DFT results

According to DFT-HSE06, Sn2SeSO10 in C2, No. 5 (at 4.5 GPa) has a computed lowest direct bandgap of 4.545 eV.

At the r2SCANh level, wadsleyite (Mg2SiO4) in Imma shows a computed lowest direct bandgap of 6.495 eV and a median optical transition energy of 14.53 eV. As measured, Mg2SiO4 (forsterite, Pnma) has a band gap of 7.8 eV.

According to vdW-DF-C09, Sc2Se in P-3m1, No. 164 has a density of electronic states g(E) within roughly 0.2 eV on either side of the Fermi level of 0.988 states/eV per atom.

According to PBE0, SrZrO3 in Pnma (+2% biaxial strain in the (100) plane) has a computed lowest direct bandgap of 5.918 eV.

At the EV93 level, Ba6SnO8 in Fm-3m, No. 225 (+3% biaxial strain in the (001) plane, other dimensions held) shows a computed lowest direct bandgap of 1.795 eV.

According to DFT-r2SCAN, Au6ZnGa in Fmmm has a R at 589 nm of 77.03 %, an optical constant n at 589 nm of 1.093, an optical extinction coefficient at a wavelength of 589 nm of 3.828, an optical constant n at 193 nm of 1.600 and an optical extinction coefficient at a wavelength of 193 nm of 1.549.

According to DFT-r2SCAN, palladium metaarsenate in P-31m, No. 162 (-1% biaxial strain in the (10-10) plane) has a V/N of 10.4 A^3/atom.

At the DFT-HSE06 level, Au3InSb2 in Cmcm, No. 63 (+2% uniaxial strain along [100], other dimensions held) shows a computed band gap of 0.00 eV.

According to PET-OMAD-S (machine-learned potential), zirconium monotelluride in P6_3mc, No. 186 has a V/N of 27.0 A^3/atom. In experiments on ZrTe (P-6m2), the volume is 23.68 Å³/atom (diffraction).

According to DFT-r2SCAN, GaAl4N2P3 in I-4m2, No. 119 (+1% uniaxial strain along [001], other dimensions held) has an energy difference ΔE with respect to the unstrained lattice of 0.706 meV/atom and a σ (uniaxial, tension positive) of 1.509 GPa.

At the PBEsol+DMFT level, ReVS2Se2 in P-6m2, No. 187 shows a largest lasting magnetic moment of any d shell in the paramagnetic regime of 0.494 μB, a max. instantaneous d moment of 1.861 μB and a mass enhancement m*/m of 1.230.

At the DFT-PBEsol level, NbZn2In in P4/mmm, No. 123 shows a Θ_D (elastic) of 387.1 K.

According to rev-vdW-DF2, NbW3S2Se6 in P-6m2, No. 187 has a density of electronic states g(E) within roughly 0.4 eV on either side of the Fermi level of 0.210 states/eV per atom.

According to HSE06+D3, Al2TeSe in P-6m2, No. 187 has a lowest optical phonon frequency at Γ (imaginary shown as negative) of 13.41 cm-1.

According to SCAN, NiAgCu2 in P2/m (+2% biaxial strain in the (100) plane) has a V/N of 12.8 A^3/atom.

According to DFT-PBEsol, Ba2In5Al3 in P-4m2, No. 115 (at 1.5 GPa) has a V/N of 25.8 A^3/atom.

According to PET-OMat-S (machine-learned potential), dizirconium silicide in I4/mcm, No. 140 has a V/N of 19.5 A^3/atom. In experiments on it, the volume is 19.29 Å³/atom (diffraction).

According to DFT-PBEsol, TaCrNi6 in Pmm2, No. 25 has an E_f of -0.19 eV per atom.

According to SevenNet-0 (machine-learned potential), NbWMo4 in Cmmm, No. 65 has an incompressibility of 250 GPa.

According to DFT-r2SCAN, LaBiO2Te in P21/m has an E_f of -2.12 eV per atom.

According to HISS, UNi2Al3 in P6/mmm, No. 191 (remark: not the ground state) has a computed band gap of 0.00 eV. In experiments on it, the band gap is 0 eV (hexagonal, a metal, no gap).

According to GW (G₀W₀@HSE06), LiFeS2 in I-42d, No. 122 has a computed lowest direct bandgap of 3.563 eV.

According to DFT-PBEsol, Cd2GeSe4 in Aem2, No. 39 (remark: doubtful: it relaxed to a cell whose proportions differ from the given one's by over 8%) has a density of electronic states g(E) within roughly 0.4 eV on either side of the Fermi level of 0.096 states/eV per atom and a total-energy difference E − E(ordered I-4) of 59.63 meV/atom.

At the PBEsol+D3 level, B2Br3I3 in Pm (at 8 GPa) shows a computed band gap of 1.95 eV.